We ran r2SCAN meta-GGA on NdScGe (space group #139) and found that its slope of ω(P) for the highest-energy phonon is 3.5 cm-1/GPa, its mode Grüneisen parameter of the highest-frequency phonon is 0.99, its min. Grüneisen γ (modes ≥ 50 cm-1) is 0.8 and its bulk modulus is 71 GPa. We ran r²SCAN+rVV10 on AgInSeS (space group #9) and found that its slope of ω(P) for the highest-energy phonon is 8.4 cm-1/GPa, its mode Grüneisen parameter of the highest-frequency phonon is 1.36, its min. Grüneisen γ (modes ≥ 50 cm-1) is -0.7 and its bulk modulus is 51 GPa. When ScHf$_6$N$_8$ (space group #225) is calculated with r2SCAN meta-GGA, the slope of ω(P) for the highest-energy phonon is 3.8 cm-1/GPa, the mode Grüneisen parameter of the highest-frequency phonon is 1.54, the min. Grüneisen γ (modes ≥ 50 cm-1) is 0.55 and the bulk modulus is 253 GPa. When double perovskite Sr$_2$DyRuO$_6$ is calculated with r2SCAN meta-GGA, the slope of ω(P) for the highest-energy phonon is 6.2 cm-1/GPa, the mode Grüneisen parameter of the highest-frequency phonon is 1.24, the min. Grüneisen γ (modes ≥ 50 cm-1) is 0.51 and the bulk modulus is 152 GPa. We ran r2SCAN meta-GGA on spinel tricobalt tetraselenide (space group #227) and found that its slope of ω(P) for the highest-energy phonon is 3.6 cm-1/GPa, its mode Grüneisen parameter of the highest-frequency phonon is 1.11, its min. Grüneisen γ (modes ≥ 50 cm-1) is -0.6 and its bulk modulus is 90 GPa. We ran r2SCAN meta-GGA on ScZr$_2$ (space group #63) and found that its slope of ω(P) for the highest-energy phonon is 3.4 cm-1/GPa, its mode Grüneisen parameter of the highest-frequency phonon is 1.30, its min. Grüneisen γ (modes ≥ 50 cm-1) is -0.2 and its bulk modulus is 82 GPa. We ran r2SCAN meta-GGA on BaGa4 (space group I4/mmm) and found that its slope of ω(P) for the highest-energy phonon is 7.3 cm-1/GPa, its mode Grüneisen parameter of the highest-frequency phonon is 2.04, its min. Grüneisen γ (modes ≥ 50 cm-1) is -0.2 and its bulk modulus is 54 GPa. We ran r2SCAN meta-GGA on h-ScRuSi and found that its slope of ω(P) for the highest-energy phonon is 3.9 cm-1/GPa, its mode Grüneisen parameter of the highest-frequency phonon is 1.46, its min. Grüneisen γ (modes ≥ 50 cm-1) is 1.07 and its bulk modulus is 168 GPa. We ran r2SCAN meta-GGA on Mg$_2$Au (space group #62) and found that its slope of ω(P) for the highest-energy phonon is 9.8 cm-1/GPa, its mode Grüneisen parameter of the highest-frequency phonon is 2.00, its min. Grüneisen γ (modes ≥ 50 cm-1) is -0.5 and its bulk modulus is 60 GPa. We ran r2SCAN meta-GGA on L10 NiCu and found that its slope of ω(P) for the highest-energy phonon is 3.3 cm-1/GPa, its mode Grüneisen parameter of the highest-frequency phonon is 2.17, its min. Grüneisen γ (modes ≥ 50 cm-1) is 1.84 and its bulk modulus is 192 GPa. When CuAlTe$_2$ (copper aluminum ditelluride) (space group #122) is calculated with r²SCAN+rVV10, the slope of ω(P) for the highest-energy phonon is 6.5 cm-1/GPa, the mode Grüneisen parameter of the highest-frequency phonon is 1.18, the min. Grüneisen γ (modes ≥ 50 cm-1) is -1.2 and the bulk modulus is 59 GPa. When In$_2$SnO$_5$ (space group #63) is calculated with r2SCAN meta-GGA, the slope of ω(P) for the highest-energy phonon is 7.5 cm-1/GPa, the mode Grüneisen parameter of the highest-frequency phonon is 1.58, the min. Grüneisen γ (modes ≥ 50 cm-1) is -8.7 and the bulk modulus is 161 GPa. We ran r2SCAN meta-GGA on Co$_5$Ga$_3$ (space group #65) and found that its slope of ω(P) for the highest-energy phonon is 3.2 cm-1/GPa, its mode Grüneisen parameter of the highest-frequency phonon is 2.15, its min. Grüneisen γ (modes ≥ 50 cm-1) is 1.1 and its bulk modulus is 189 GPa. We ran r2SCAN meta-GGA on CaCu5-type YCu$_5$ (space group #191) and found that its slope of ω(P) for the highest-energy phonon is 5.1 cm-1/GPa, its mode Grüneisen parameter of the highest-frequency phonon is 2.35, its min. Grüneisen γ (modes ≥ 50 cm-1) is 0.1 and its bulk modulus is 123 GPa. We ran r2SCAN meta-GGA on ZnSiF$_6$ (zinc hexafluorosilicate) (space group #148) and found that its slope of ω(P) for the highest-energy phonon is 1.0 cm-1/GPa, its mode Grüneisen parameter of the highest-frequency phonon is 0.05, its min. Grüneisen γ (modes ≥ 50 cm-1) is 0.05 and its bulk modulus is 35 GPa. We ran r2SCAN meta-GGA on Ba$_3$In$_2$O$_5$F$_2$ (space group #139) and found that its slope of ω(P) for the highest-energy phonon is 8.6 cm-1/GPa, its mode Grüneisen parameter of the highest-frequency phonon is 1.21, its min. Grüneisen γ (modes ≥ 50 cm-1) is 0.2 and its bulk modulus is 96 GPa. When SrO$_2$ (strontium peroxide) (space group #15) is calculated with r2SCAN meta-GGA, the slope of ω(P) for the highest-energy phonon is 8.3 cm-1/GPa, the mode Grüneisen parameter of the highest-frequency phonon is 0.57 and the bulk modulus is 61 GPa. When FeNi8 (space group I4/mmm) is calculated with r2SCAN meta-GGA, the slope of ω(P) for the highest-energy phonon is 2.5 cm-1/GPa, the mode Grüneisen parameter of the highest-frequency phonon is 1.98, the min. Grüneisen γ (modes ≥ 50 cm-1) is 1.58 and the bulk modulus is 221 GPa. We ran r2SCAN meta-GGA on SrSn$_4$(PO$_4$)$_6$ (space group #148) and found that its slope of ω(P) for the highest-energy phonon is 5.3 cm-1/GPa, its mode Grüneisen parameter of the highest-frequency phonon is 0.28, its min. Grüneisen γ (modes ≥ 50 cm-1) is -1.6 and its bulk modulus is 65 GPa. We ran r²SCAN+rVV10 on α-lead(II) oxide and found that its slope of ω(P) for the highest-energy phonon is 5.5 cm-1/GPa, its mode Grüneisen parameter of the highest-frequency phonon is 0.29, its min. Grüneisen γ (modes ≥ 50 cm-1) is -0.37 and its bulk modulus is 23 GPa. Experimentally, it has a bulk modulus of 23.1 GPa (powder, high-pressure X-ray diffraction). When Fe2As (space group P4/nmm) is calculated with r2SCAN meta-GGA, the slope of ω(P) for the highest-energy phonon is 2.6 cm-1/GPa, the mode Grüneisen parameter of the highest-frequency phonon is 0.98, the min. Grüneisen γ (modes ≥ 50 cm-1) is -0.9 and the bulk modulus is 107 GPa. When Fe2As (P4/nmm) is measured, the bulk modulus is 168.6 GPa (high-pressure synchrotron X-ray diffraction). When antiperovskite Dy$_3$AlC is calculated with r2SCAN meta-GGA, the slope of ω(P) for the highest-energy phonon is -5.0 cm-1/GPa, the mode Grüneisen parameter of the highest-frequency phonon is -1.57, the min. Grüneisen γ (modes ≥ 50 cm-1) is -1.57 and the bulk modulus is 85 GPa. When TiSi (titanium monosilicide) (space group #63) is calculated with r2SCAN meta-GGA, the slope of ω(P) for the highest-energy phonon is 5.1 cm-1/GPa, the mode Grüneisen parameter of the highest-frequency phonon is 1.68, the min. Grüneisen γ (modes ≥ 50 cm-1) is 1.36 and the bulk modulus is 153 GPa. We ran r²SCAN+rVV10 on CsBiSiS$_4$ (space group #14) and found that its slope of ω(P) for the highest-energy phonon is 5.3 cm-1/GPa, its mode Grüneisen parameter of the highest-frequency phonon is 0.19, its min. Grüneisen γ (modes ≥ 50 cm-1) is -0.52 and its bulk modulus is 20 GPa.